Simulation summary

Task: estimate the MACE-MPA-0 (machine-learned potential) result for R8 Si (remark: doubtful: this method may have relaxed the cell to another structure than the given one).
Answer: G_Hill 49.92 GPa, aggregate Young's modulus Y (VRH) 119.9 GPa, ΔE vs. the cubic diamond phase 139.6 meV atom⁻¹, ν_H 0.201, theoretical Vickers hardness (H_v, empirical model) 7.538 GPa and longitudinal sound speed in the polycrystalline material 7.256 km/s
When Si (Fd-3m) is measured, the Young's modulus is 160 GPa (roughly) and the longitudinal speed of sound is 8490 m/s (typical value). When Si (cubic, Fd-3m) is measured, the Knoop hardness is 1150 kgf/mm² (298 K). When Si (diamond cubic, Fd-3m) is measured, the shear modulus is 63.7 GPa (300 K, square root of c44(c11-c12)/2 from single-crystal constants) and the Poisson's ratio is 0.28 (300 K, (100) orientation).

Task: estimate the MACE-MPA-0 (machine-learned potential) result for rhombohedral B₂O₆PbV (space group R3̄, no. 148).
Answer: G_Hill 39.45 GPa, aggregate Young's modulus Y (VRH) 104.3 GPa, C11 221.4 GPa, C12 81.26 GPa, C13 71.20 GPa and C33 89.11 GPa

Task: estimate the EAM (force field) result for rhombohedral intermetallic AgAl₇ (space group R3̄m, no. 166).
Answer: G_Hill 27.17 GPa, aggregate Young's modulus Y (VRH) 73.57 GPa, C11 123.0 GPa, C12 66.74 GPa, C13 63.02 GPa and C33 123.7 GPa

Q: What does GGA-PBEsol give for 4H-SiC (space group P63mc)?
A: The G_Hill is 185.7 GPa, the aggregate Young's modulus Y (VRH) is 435.8 GPa, the C11 is 496.7 GPa, the C12 is 114.2 GPa and the C13 is 58.33 GPa.
When it is measured, the Young's modulus is 453 GPa (4-layer polytype, ceramic, mixed 4H/6H, powder with 1.69 wt% O, 3.20 g/cm3), the C11 is 502 GPa (hexagonal (4H, 6H), single crystal, one value given for both 4H and 6H), the C12 is 95 GPa (hexagonal (4H, 6H), single crystal, one value given for both 4H and 6H) and the C13 is 56 GPa (hexagonal (4H, 6H), single crystal, one value given for both 4H and 6H). When SiC (phase not stated) is measured, the shear modulus is 181 GPa (ceramic, 99.99% purity).

Task: estimate the LDA result for cubic intermetallic GaBi (space group F4̄3m, no. 216) (lattice parameters set to GaSb values).
Answer: G_Hill 23.14 GPa, aggregate Young's modulus Y (VRH) 62.70 GPa, C11 91.93 GPa, C12 61.84 GPa, C44 30.89 GPa and ν_H 0.355

Task: estimate the rigid-ion Morse (force field) result for monoclinic GeO₁₆TiZr₆ (space group C2, no. 5).
Answer: G_Hill 111.1 GPa, aggregate Young's modulus Y (VRH) 286.2 GPa, ν_H 0.288, longitudinal sound speed in the polycrystalline material 8.146 km/s, shear sound speed (polycrystalline) 4.447 km/s and Debye temperature from elastic constants 656.6 K

Task: estimate the GFN1-xTB (tight binding) result for Ir.
Answer: G_Hill 109.6 GPa, aggregate Young's modulus Y (VRH) 280.6 GPa, C11 351.2 GPa, C12 143.5 GPa, C44 113.6 GPa and ν_H 0.280
Experimentally, it has a shear modulus of 210 GPa (fcc, 298 K, annealed), a Young's modulus of 515 GPa (fcc), a C11 of 580 GPa (single crystal, 300 K), a C12 of 242 GPa (single crystal, 300 K), a C44 of 263 GPa (fcc) and a Poisson's ratio of 0.26 (fcc, 298 K, annealed).

Task: estimate the SevenNet-l3i5 (machine-learned potential) result for HfZr4N5 (space group C2/m).
Answer: G_Hill 122.3 GPa and aggregate Young's modulus Y (VRH) 314.3 GPa

Q: What does PET-OMat-S (machine-learned potential) give for tetragonal CuGeSeTe (space group P4/mmm, no. 123)?
A: The G_Hill is 27.31 GPa, the aggregate Young's modulus Y (VRH) is 71.80 GPa, the C11 is 104.9 GPa, the C12 is 76.98 GPa, the C13 is 27.91 GPa and the C33 is 112.2 GPa.

Task: estimate the Stillinger-Weber (force field) result for monoclinic HgS₂SeZn₂ (space group Cm, no. 8).
Answer: G_Hill 28.87 GPa, aggregate Young's modulus Y (VRH) 76.72 GPa, ν_H 0.329, longitudinal sound speed in the polycrystalline material 4.416 km/s, shear sound speed (polycrystalline) 2.230 km/s and Debye temperature from elastic constants 263.2 K

Q: What does MACE-MPA-0 (machine-learned potential) give for tetragonal intermetallic Ti₄IrCu₃ (space group P4/mmm, no. 123)?
A: The G_Hill is 25.10 GPa, the aggregate Young's modulus Y (VRH) is 70.94 GPa, the C11 is 144.9 GPa, the C12 is 142.3 GPa, the C13 is 128.4 GPa and the C33 is 143.1 GPa.

Q: What does rigid-ion Morse (force field) give for monoclinic zinc titanium tin oxide Zn₂TiSnO₆ (space group C2/m, no. 12)?
A: The G_Hill is 80.80 GPa and the aggregate Young's modulus Y (VRH) is 205.0 GPa.